ScInYGaN₄ (P2/m), +1.6% uniaxial deformation along [100] by PET-MAD-S 1.6 (machine-learned potential) -> cell volume per atom 12.3 Å³/atom
tricesium antimonide (Fm3̄m), at p = 2 GPa by DFT-PBEsol -> cell volume per atom 40.8 Å³/atom
2H-tantalum disulphide (P6₃/mmc) by vdW-DF-C09 -> cell volume per atom 18.8 Å³/atom [measured: volume 19.18 Å³/atom (diffraction)]
CaGa5 (P-6m2) by DFT (LDA) -> cell volume per atom 19.8 Å³/atom
Rb2ScAgCl6 (P4/mmm), +1% uniaxial strain along [110] by DFT-PBEsol -> cell volume per atom 27.3 Å³/atom
CuAu-ordered In₀.₅Ga₀.₅P by DFT-PBEsol -> cell volume per atom 23.1 Å³/atom
ordered Hf₀.₅Ti₀.₅O₂ (Pmma), Pmma ordering, 0% unlike pairs by PET-OMAD-S (machine-learned potential) -> cell volume per atom 18.4 Å³/atom
PtNiSi₂ (P2₁/m), Pm ordering, 50% unlike pairs by DFT-PBE -> cell volume per atom 13.8 Å³/atom
InCuGa₂O₄ (P6̄m2), biaxially strained by -0.8% in the (101̄0) plane by DFT-PBE -> cell volume per atom 12.3 Å³/atom
β-AuCd by DFT (r2SCAN) -> cell volume per atom 18.9 Å³/atom [measured: volume 18.30 Å³/atom (diffraction)]
1T-titanium disulphide (P3̄m1), biaxially strained by -1% in the (0001) plane by rev-vdW-DF2 -> cell volume per atom 18.4 Å³/atom [measured: unstrained TiS2 (P-3m1): volume 18.96 Å³/atom (diffraction)]
Ba₂Ag₂CS (P6̄m2) by PET-OMAD-S (machine-learned potential) -> cell volume per atom 23.1 Å³/atom
Sr₇CaSn₈O₂₄ (Pm3̄m) by DFT-PBE -> cell volume per atom 13.8 Å³/atom
Mo2SSe3 (P-6m2), -1% biaxial strain in the (0001) plane by MACE-MPA-0+D3(BJ) (machine-learned potential) -> cell volume per atom 19.3 Å³/atom
CaFeCoSb₂ (I4̄m2) by PET-OMat-S (machine-learned potential) (remark: not the ground state) -> cell volume per atom 20.3 Å³/atom
LiMnAs (P4/nmm) by PET-OMat-S (machine-learned potential) -> cell volume per atom 14.9 Å³/atom